Simulation summary

crystal & space group & system & observed & functional & remark & result \\
\hline
F2 O1 & Pnma & pressure: 4 GPa & - & r2SCAN+D3(BJ) & doubtful & volume 10.9 Å³ per atom \\
AuPd3 & Cmmm & - & - & EAM (force field) & - & volume 15.3 Å³ per atom \\
polar orthorhombic HfO$_2$ & Pca2$_1$ & +3.38% shear, axes [010] and [001] & - & PBEsol & - & energy relative to the unstrained cell 3.597 meV/atom; shear stress 3.082 GPa \\
ordered Hf$_{0.5}$Zr$_{0.5}$S$_3$ & Pm & - & - & r2SCAN+D3(BJ) & - & energy of formation -1.51 eV per atom \\
Cd1 Te1 & P4$_2$/mnm & +3.38% shear, axes [001] and [110] & - & bond-order (force field) & - & energy relative to the unstrained cell 1.491 meV/atom; shear stress 0.387 GPa \\
rocksalt SnTe & Fm$\bar{3}$m & - & - & r2SCAN & - & energy relative to the I4/mmm structure -55.06 meV/atom \\
Mg1 O3 Sn2 & C2/m & - & - & r2SCAN+D3(BJ) & - & hole mass (harmonic mean over directions) 1.106 m_e \\
ordered CuSn$_{0.5}$Si$_{0.5}$P$_2$ & I$\bar{4}$ & - & - & HSE06 & - & density of states within about 0.2 eV of the Fermi level 0.396 states/eV per atom \\
Se1 Te1 Zr1 & P1 & - & - & r2SCAN & - & density of states within about 0.4 eV of the Fermi level 0.293 states/eV per atom \\
Cd1 Pb6 S7 & I4/mmm & - & - & PBEsol & - & energy of formation -0.55 eV per atom \\
Cl6 Ti1 Zn1 & Fm$\bar{3}$m & - & - & PBEsol & - & density 2.528 g/cm³; mean distance to the nearest neighbour 2.340 Å; lattice constant a 9.496 Å; mean distance from the Cl site to its 2 nearest neighbours 2.374 Å \\
PdNi2InSb & P3m1 & +2% biaxial strain in the (0001) plane & - & r2SCAN & - & density of states within about 0.2 eV of the Fermi level 0.522 states/eV per atom; energy relative to the unstrained cell 11.32 meV/atom; mean in-plane stress, positive in tension 5.369 GPa \\
SnGeSi2O8 & Pm & on the lattice of TiGeSi2O8 & - & HSE06 & - & mean electron mass 0.40 electron masses \\
Eu2 O2 Te1 & P$\bar{3}$m1 & - & - & PBEsol+SOC & - & density of states within about 0.2 eV of the Fermi level 2.207 states/eV per atom; largest spin moment on one atom 6.172 μB; largest orbital moment on one atom, in size 0.875 μB \\
tetragonal TiRh & - & uniaxially strained by +1.5% along [001] & - & HSE12s & doubtful: the average over energy may be far from the value at the Fermi level itself, and can even change the other way & density of states within about 0.2 eV of the Fermi level 0.745 states/eV per atom \\
Ag2 Cu1 N1 Te4 & I$\bar{4}$ & - & - & r2SCAN & - & density of states within about 0.4 eV of the Fermi level 0.431 states/eV per atom \\
orthorhombic CsPbBr$_3$ & - & uniaxially strained by +1% along [001] & unstrained CsPbBr3 (Pnma): volume 39.83 Å³/atom (diffraction) & PBEsol & - & volume 36.8 Å³ per atom \\
C3 Sc4 & I$\bar{4}$3d & -2.4% (110) biaxial strain & - & r2SCAN & - & volume 13.0 Å³ per atom \\
Zn4Cu3 & I4/mmm & +3% uniaxial strain along [110] & - & PBEsol & - & density of states within about 0.2 eV of the Fermi level 0.229 states/eV per atom; uniaxial stress, positive in tension 3.374 GPa \\
I6 Nb1 Rb2 & Fm$\bar{3}$m & - & - & PET-MAD-S 1.6 (machine-learned potential) & without LO-TO splitting & top optical phonon 175 cm⁻¹ \\
Ga1 K3 P2 & C2/c & - & - & r2SCAN & - & mean distance from the Ga site to its 2 nearest neighbours 2.147 Å \\
Co3 Fe5 Mn2 & P2/m & - & - & PBEsol & doubtful & density of states within about 0.2 eV of the Fermi level 1.375 states/eV per atom; spin polarisation near the Fermi level 10.60 %; largest spin moment on one atom 1.875 μB \\
WPd & P4/nmm & - & - & PET-MAD-S 1.6 (machine-learned potential) & - & energy of formation 0.07 eV per atom \\
ordered Hf$_{0.5}$Zr$_{0.5}$MoO$_5$ & P$\bar{1}$ & - & - & r2SCAN+D3(BJ) & - & energy of formation -2.72 eV per atom \\
Ge2 Li1 P3 & Imm2 & - & - & r2SCAN & - & volume 20.4 Å³ per atom \\
Mo4 V3 & I4/mmm & - & - & r2SCAN-L & - & density of states within about 0.2 eV of the Fermi level 0.631 states/eV per atom \\
Cd1 O3 Sr2 & C2/m & - & - & WC & doubtful: it includes the strain energy of another functional's geometry & energy relative to the Immm order 6.193 meV/atom \\
Fe1 P2 W1 & P$\bar{6}$m2 & - & - & PBEsol & - & energy relative to the P63/mmc order 54.72 meV/atom \\
F1 O2 Rb1 Se1 & P2$_1$/m & +0.8% (001) biaxial strain & - & HSE06 & doubtful & mean electron mass 1.19 electron masses \\
ilmenite NiTiO$_3$ & R$\bar{3}$ & - & ordered moment 2.25 μB (powder, for Ni, neutron diffraction) & PBEsol+U & - & largest spin moment on one atom 1.753 μB \\
Ba1 O3 Sn1 & R$\bar{3}$ & pressure: 10 GPa & Ba1 O3 Sn1 (perovskite, Pm-3m) at ambient pressure: band gap 3.1 eV & GW (G0W0@r2SCAN) & - & calculated band gap 5.13 eV \\
MoSeTe & Pm & -1% biaxial strain in the (001) plane & - & r2SCAN+D3(BJ) & - & volume 23.1 Å³ per atom \\